DFT results

Within the study of a defect (r2SCAN+rVV10, against HSE06's band edges), H in an interstitial position (H_i) in AlI5NbSe2 [C2/m] is found to have a defect formation energy for a midgap Fermi level, minimized over the allowed atomic chemical potentials of 0.95 eV. Ta3S2 [Aem2] was studied in r2SCAN+rVV10, where its volume per atom equals 18 Å³/atom. Experimentally, Ta3S2 (Aem2) has a volume of 18.05 Å³/atom (diffraction). The (001) surface of Bi2Nb4V [I4/mmm] (slab: large) was studied in DFT (r2SCAN), where its H adsorption energy (r2SCAN) equals 0.49 eV. Within DFT (r2SCAN), Cs3LiMo6Se8 [P-1] is found to have a magnetization M of 0.0 μB per atom. Within DFT (r2SCAN), the (100) surface of Ni5Be6 [Immm] (no spin) is found to have an E_vac − EF of 5.0 eV. Bi3FeO7 [P21] was studied in r2SCAN+U+rVV10, where its shear modulus G equals 52 GPa and its modulus of elasticity in tension equals 134 GPa. Cl48CuPu8Rb7 [P3] was studied in r2SCAN+U, where its calculated E_gap equals 0.4 eV. KIn(CO3)(OH)2 [Cmcm] was studied in r2SCAN+rVV10, where its magnetization M equals 0.0 μB per atom. Within r2SCAN+rVV10, CaCs4H4S [I4/m] is found to have a compression modulus of 14 GPa. Within DFT (r2SCAN), KPd4Se2Br4 [P-42m] is found to have a compression modulus of 30 GPa. Within DFT (r2SCAN), AgBa4F4LiNa2Te4 [P222] is found to have a density of 5.12 g/cm³, a signed distance to the hull of all other phases (positive above) of 28 meV per atom and an E_coh of 4.16 eV atom⁻¹. Within DFT (r2SCAN), C6MnW5 [P-62m] is found to have a density of 14.38 g/cm³, a signed distance to the hull of all other phases (positive above) of 116 meV per atom, an E_coh of 7.44 eV atom⁻¹ and a density of states at the Fermi level of 0.18 per eV per atom. Pa2Ni9P [R3m] was studied in DFT (r2SCAN), where its volume per atom equals 13 Å³/atom. Co12CsNd12Si12 [Cmmm] was studied in r2SCAN+rVV10 (remark: 4f moments left out; the magnetic order is undecided), where its maximum local moment m_max equals 0.77 μ_B, its saturation magnetic polarisation Js equals 0.00 T, its unsigned degree of spin polarisation at EF equals 0.00 % and its lowest energy among non-FM spin configurations, referenced to FM equals -11 meV per magnetic atom. Within DFT (r2SCAN), MgSi2B12 [C2/m] is found to have a shear modulus G of 149 GPa and a modulus of elasticity in tension of 347 GPa. Within DFT (r2SCAN), CoRh2Ti [P4/mmm] is found to have a compression modulus of 218 GPa. Fe8Co16Sn7P [Fm-3m] was studied in DFT (r2SCAN), where its volume per atom equals 13 Å³/atom. B3C21Na4 [Amm2] was studied in DFT (r2SCAN), where its compression modulus equals 128 GPa. N16O24TiZr23 [Pmm2] was studied in r2SCANh, where its magnetization M equals 0.0 μB per atom. Within hybrid DFT (HSE06), Ba5Bi2Te2 [P21/c] is found to have a calculated E_gap of 1.4 eV. Within DFT (r2SCAN), the (101) surface of CoGaNb4 [P4/mcc] (treated as non-magnetic) is found to have an E_vac − EF of 4.2 eV. Be2MgSeTe2 [P3m1] was studied in r2SCAN+rVV10, where its formation enthalpy equals -0.8 eV atom⁻¹. η-Ni3Ti was studied in r2SCAN+rVV10, where its magnetization M equals 0.0 μB per atom. Within DFT (PBEsol), BaBiTc3Zr4 [P4/nmm] is found to have a formation enthalpy of -0.5 eV atom⁻¹. LiRbSe [P4/nmm] was studied in hybrid DFT (HSE06), where its calculated E_gap equals 3.4 eV. The (101) surface of Pa3Pt [Pnma] was studied in DFT (r2SCAN), where its E_vac − EF equals 3.3 eV. Ru2Si2Sm [I4/mmm] was studied in the free ion's multiplets, where its free-ion μ_eff of the f ion at 300 K equals 1.6 μ_B. Within hybrid DFT (HSE06), InMgS4Sc [P-4m2] is found to have a calculated E_gap of 3.0 eV. The (010) surface of LuAP perovskite was studied in DFT (r2SCAN), where its surface energy γ equals 1.8 J m-2. Within DFT (r2SCAN), the (20-1) surface of Al7Pt4Y3 [C2/m] is found to have a surface energy γ of 1.5 J m-2. AuKTe [P63/mmc] was studied in DFT (r2SCAN), where its volume per atom equals 31 Å³/atom. When it is measured, the volume is 30.36 Å³/atom (diffraction). H in an interstitial position (H_i) in TaTe4 (tantalum tetratelluride) [P4/ncc] was studied in r2SCAN+rVV10, where its binding energy Eb of one inserted H atom equals -0.97 eV, its V(host + one H atom) − V(host) equals 11.9 Å^3 and its total magnetic moment of the cell with one extra H atom relative to the pristine cell equals 0.00 μ_B.